First-principles data

At the r2SCAN meta-GGA level, AuC2Cs [P4_2/mmc, #131] (remark: without LO-TO splitting) shows a highest optical phonon frequency at Γ of 2030 cm-1. As measured, AuC2Cs (P4/mmm) has a highest zone-centre phonon of 1993 cm⁻¹ (powder, Raman).
According to HSE06 hybrid DFT, Cs2MoF5 [P4/mmm] (+0.75% biaxial strain in the (001) plane) (remark: not the ground state; without LO-TO splitting) has a highest optical phonon frequency at Γ of 505 cm-1.
At the PET-OMat-S (machine-learned potential) level, In2N6Sc3Y [P3m1, #156] (remark: without LO-TO splitting) shows a highest optical phonon frequency at Γ of 604 cm-1.
According to EAM (force field), AuMoPt2 [P4/mmm, #123] (using the MoPt2Cu cell parameters) (remark: without LO-TO splitting) has a highest optical phonon frequency at Γ of 221 cm-1.
At the HSE06+D3(BJ) level, MgBi2Te4 [R-3m] (+2.4% shear strain between [0001] and [1-100]) (remark: without LO-TO splitting) shows a highest optical phonon frequency at Γ of 234 cm-1.
According to GGA-PBEsol, Cr4GaPdS8 [F-43m, #216] (remark: without LO-TO splitting) has a highest optical phonon frequency at Γ of 419 cm-1.
According to HSE06 hybrid DFT, AgPdGa [P-6m2] (on the lattice of MgPdGa) (remark: without LO-TO splitting) has a highest optical phonon frequency at Γ of 192 cm-1.
According to r2SCAN meta-GGA, C5Mo2Si3 [R3m, #160] (uniaxially strained by -1.5% along [0001]) (remark: without LO-TO splitting) has a highest optical phonon frequency at Γ of 822 cm-1.
At the r2SCAN+D3(BJ) level, Au3SF2 [Immm] (remark: without LO-TO splitting) shows a highest optical phonon frequency at Γ of 344 cm-1.
According to GGA-PBEsol, orthorhombic Ag3Sn (remark: without LO-TO splitting) has a highest optical phonon frequency at Γ of 162 cm-1.
At the HSE06 hybrid DFT level, Au2Cd2MgY [P-3m1, #164] ((0001) in-plane biaxial strain of +1.5%, no out-of-plane cell relaxation) (remark: without LO-TO splitting) shows a highest optical phonon frequency at Γ of 224 cm-1.
According to GGA-PBEsol, AsBi3Ga4 [I-42m, #121] (remark: without LO-TO splitting) has a highest optical phonon frequency at Γ of 227 cm-1.
At the HSE06 hybrid DFT level, Cl2Pb [P2_1/m, #11] (+1.5% (100) biaxial strain) (remark: without LO-TO splitting) shows a highest optical phonon frequency at Γ of 187 cm-1.
At the r2SCAN meta-GGA level, ordered Sn0.5Ge2.5C [R3m, #160] (remark: without LO-TO splitting) shows a highest optical phonon frequency at Γ of 865 cm-1.
At the GGA-PBEsol level, CuP3Si2 [Imm2, #44] (remark: without LO-TO splitting) shows a highest optical phonon frequency at Γ of 518 cm-1.
According to r2SCAN meta-GGA, AuCa [Cmcm, #63] (remark: without LO-TO splitting) has a highest optical phonon frequency at Γ of 192 cm-1.
According to r2SCAN meta-GGA, Tl2CdF4 [I4/mmm] (remark: without LO-TO splitting) has a highest optical phonon frequency at Γ of 430 cm-1.
According to r2SCAN meta-GGA, trirutile MgO6Ta2 ((001) in-plane biaxial strain of +3%, no out-of-plane cell relaxation) (remark: without LO-TO splitting) has a highest optical phonon frequency at Γ of 838 cm-1.
According to MACE-MPA-0 (machine-learned potential), Fe2NiPt5 [I4/mmm, #139] (remark: without LO-TO splitting) has a highest optical phonon frequency at Γ of 224 cm-1.
According to r2SCAN+D3(BJ), GeSc2SiTe6 [R3, #146] (remark: without LO-TO splitting) has a highest optical phonon frequency at Γ of 418 cm-1.
According to r2SCAN meta-GGA, Cd2OS [P3m1, #156] (remark: without LO-TO splitting) has a highest optical phonon frequency at Γ of 420 cm-1.
At the r2SCAN meta-GGA level, Br2CoF2K2 [C2/m, #12] (+1% (001) biaxial strain) (remark: without LO-TO splitting) shows a highest optical phonon frequency at Γ of 471 cm-1.
According to r2SCAN meta-GGA, Co4NiTa [F-43m, #216] (remark: doubtful; without LO-TO splitting) has a highest optical phonon frequency at Γ of 394 cm-1.
According to r2SCAN meta-GGA, Ge2MgS2Se [Immm, #71] (remark: without LO-TO splitting) has a highest optical phonon frequency at Γ of 229 cm-1.